SevenNet-l3i5+D3(BJ) (machine-learned potential) predicts that LaYScAlO6 (space group R3) has a c44 of 51.76 GPa, a frequency of the highest optical mode at Γ in the computed cell of 664.7 cm^-1, an excess enthalpy over a mechanical mixture of R3 LaSc2AlO6 and R3 LaY2AlO6 of 51.11 meV/atom, a Poisson's ratio (Voigt–Reuss–Hill average) of 0.307, an isotropic aggregate V_P of 6.687 km s⁻¹ and a shear sound speed (polycrystalline) of 3.527 km s⁻¹.

PET-OMat-S (machine-learned potential) gives Mg2Ni3As (space group P63/mmc) a c44 of 41.10 GPa, a Poisson's ratio (Voigt–Reuss–Hill average) of 0.295, an isotropic aggregate V_P of 5.538 km s⁻¹, a shear sound speed (polycrystalline) of 2.987 km s⁻¹ and a Debye temperature from elastic wave velocities of 414.0 K.

MACE-MPA-0 (machine-learned potential) predicts that Zn3Ga5 (space group R-3m) has a c44 of 15.13 GPa, a Poisson's ratio (Voigt–Reuss–Hill average) of 0.426, an isotropic aggregate V_P of 3.113 km s⁻¹, a shear sound speed (polycrystalline) of 1.119 km s⁻¹ and a Debye temperature from elastic wave velocities of 145.3 K.

EAM (force field) predicts that CoNi4Cu (space group P4/mmm) has a c44 of 115.4 GPa, a Poisson's ratio (Voigt–Reuss–Hill average) of 0.298, an isotropic aggregate V_P of 5.543 km s⁻¹, a shear sound speed (polycrystalline) of 2.974 km s⁻¹ and a Debye temperature from elastic wave velocities of 443.4 K.

PET-OMAD-S (machine-learned potential) predicts that Ba2Au6Ge3 (space group P-62m) has a c44 of 0.68 GPa and a Poisson's ratio (Voigt–Reuss–Hill average) of 0.439.

PET-OMat-S (machine-learned potential) predicts that MgBePb2P4 (space group I-4) has a c44 of 39.00 GPa, a Poisson's ratio (Voigt–Reuss–Hill average) of 0.279, an isotropic aggregate V_P of 4.387 km s⁻¹, a shear sound speed (polycrystalline) of 2.430 km s⁻¹ and a Debye temperature from elastic wave velocities of 279.6 K.

PET-OMat-S (machine-learned potential) predicts that Co3Pt3Cu (space group R3m) has a c44 of 67.44 GPa and a Poisson's ratio (Voigt–Reuss–Hill average) of 0.302.

MACE-MPA-0 (machine-learned potential) gives AuPO4 (space group I-4) a c44 of 25.48 GPa, a Poisson's ratio (Voigt–Reuss–Hill average) of 0.202, an isotropic aggregate V_P of 4.105 km s⁻¹, a shear sound speed (polycrystalline) of 2.510 km s⁻¹ and a Debye temperature from elastic wave velocities of 346.4 K.

EAM (force field) gives AgCu5 (space group P4/mmm) a c44 of 56.00 GPa, a Poisson's ratio (Voigt–Reuss–Hill average) of 0.380, an isotropic aggregate V_P of 4.035 km s⁻¹, a shear sound speed (polycrystalline) of 1.778 km s⁻¹ and a Debye temperature from elastic wave velocities of 253.8 K.

PET-OMAD-S (machine-learned potential) gives Ti4RuAg (space group P4/mmm) a c44 of 77.76 GPa, a Poisson's ratio (Voigt–Reuss–Hill average) of 0.292, an isotropic aggregate V_P of 5.530 km s⁻¹, a shear sound speed (polycrystalline) of 2.996 km s⁻¹ and a Debye temperature from elastic wave velocities of 397.1 K.

PET-MAD-S 1.6 (machine-learned potential) gives In3GaP2Sb2 (space group R3m) a c44 of 23.20 GPa, a Poisson's ratio (Voigt–Reuss–Hill average) of 0.288, an empirically estimated Vickers hardness of 4.007 GPa, an isotropic aggregate V_P of 4.131 km s⁻¹, a shear sound speed (polycrystalline) of 2.254 km s⁻¹ and a Debye temperature from elastic wave velocities of 244.7 K.

MACE-MPA-0 (machine-learned potential) gives Hf2CrIr (space group P4/mmm) a c44 of 67.42 GPa, a Poisson's ratio (Voigt–Reuss–Hill average) of 0.312, an isotropic aggregate V_P of 4.067 km s⁻¹, a shear sound speed (polycrystalline) of 2.125 km s⁻¹ and a Debye temperature from elastic wave velocities of 274.9 K.

PET-MAD-S 1.6 (machine-learned potential) predicts that Rb2NaHgF6 (space group I4/m) has a c44 of 14.96 GPa, a Poisson's ratio (Voigt–Reuss–Hill average) of 0.316, an isotropic aggregate V_P of 3.600 km s⁻¹, a shear sound speed (polycrystalline) of 1.867 km s⁻¹ and a Debye temperature from elastic wave velocities of 242.6 K.

PET-MAD-S 1.6 (machine-learned potential) predicts that Pt4PdZn5 (space group P4/mmm) has a c44 of 92.63 GPa, a Poisson's ratio (Voigt–Reuss–Hill average) of 0.336, an isotropic aggregate V_P of 4.181 km s⁻¹, a shear sound speed (polycrystalline) of 2.080 km s⁻¹ and a Debye temperature from elastic wave velocities of 287.5 K.

Stillinger-Weber (force field) predicts that CdZn2S2Te (space group P3m1) has a c44 of 31.27 GPa, a Poisson's ratio (Voigt–Reuss–Hill average) of 0.301, an isotropic aggregate V_P of 5.208 km s⁻¹, a shear sound speed (polycrystalline) of 2.776 km s⁻¹ and a Debye temperature from elastic wave velocities of 318.2 K.

PET-OMAD-S (machine-learned potential) gives Cd4SSe2Te (space group I-42m) a c44 of 21.29 GPa, a Poisson's ratio (Voigt–Reuss–Hill average) of 0.368, an isotropic aggregate V_P of 3.510 km s⁻¹, a shear sound speed (polycrystalline) of 1.606 km s⁻¹ and a Debye temperature from elastic wave velocities of 176.2 K.

PET-OMat-S (machine-learned potential) gives B4P2AsSb (space group R3m) a c44 of 102.1 GPa, a Poisson's ratio (Voigt–Reuss–Hill average) of 0.165, an empirically estimated Vickers hardness of 16.88 GPa, an isotropic aggregate V_P of 7.873 km s⁻¹, a shear sound speed (polycrystalline) of 4.986 km s⁻¹ and a Debye temperature from elastic wave velocities of 678.6 K.

DFT (PBEsol) predicts that WRh3 (space group Pm-3m) has a c44 of 209.4 GPa, a Poisson's ratio (Voigt–Reuss–Hill average) of 0.266, an isotropic aggregate V_P of 6.145 km s⁻¹, a shear sound speed (polycrystalline) of 3.470 km s⁻¹ and a Debye temperature from elastic wave velocities of 477.9 K.

hybrid DFT (HSE06) gives Ba2AgSbO6 (space group I4/m) a c44 of 20.36 GPa, a Poisson's ratio (Voigt–Reuss–Hill average) of 0.335, an isotropic aggregate V_P of 4.936 km s⁻¹, a shear sound speed (polycrystalline) of 2.459 km s⁻¹ and a Debye temperature from elastic wave velocities of 336.8 K.

MACE-MPA-0 (machine-learned potential) gives PdNi2Ge2Si (space group P4mm) a c44 of 36.55 GPa, a Poisson's ratio (Voigt–Reuss–Hill average) of 0.357, an isotropic aggregate V_P of 4.649 km s⁻¹, a shear sound speed (polycrystalline) of 2.194 km s⁻¹ and a Debye temperature from elastic wave velocities of 303.8 K.

PET-OMat-S (machine-learned potential) gives V2Mn3CoSi2 (space group R3m) a c44 of 128.0 GPa, a Poisson's ratio (Voigt–Reuss–Hill average) of 0.258, an isotropic aggregate V_P of 7.566 km s⁻¹, a shear sound speed (polycrystalline) of 4.321 km s⁻¹ and a Debye temperature from elastic wave velocities of 638.2 K.

PET-MAD-S 1.6 (machine-learned potential) gives IrSn4 (space group P4/nbm) a c44 of 36.90 GPa, a Poisson's ratio (Voigt–Reuss–Hill average) of 0.251, an isotropic aggregate V_P of 3.504 km s⁻¹, a shear sound speed (polycrystalline) of 2.021 km s⁻¹ and a Debye temperature from elastic wave velocities of 234.8 K. Measurements on IrSn4 (P3121) find a Debye temperature of 255 K (single crystal, calorimetric, low-temperature specific heat).

MACE-MPA-0 (machine-learned potential) gives Nb7Fe6 (space group R-3m) a c44 of 44.58 GPa, a Poisson's ratio (Voigt–Reuss–Hill average) of 0.368, an isotropic aggregate V_P of 5.483 km s⁻¹, a shear sound speed (polycrystalline) of 2.509 km s⁻¹ and a Debye temperature from elastic wave velocities of 342.7 K.

MACE-MPA-0 (machine-learned potential) predicts that Fe4Co3PtNi2 (space group P4mm) has a c44 of 126.9 GPa, a Poisson's ratio (Voigt–Reuss–Hill average) of 0.343, an isotropic aggregate V_P of 5.347 km s⁻¹, a shear sound speed (polycrystalline) of 2.614 km s⁻¹ and a Debye temperature from elastic wave velocities of 381.2 K.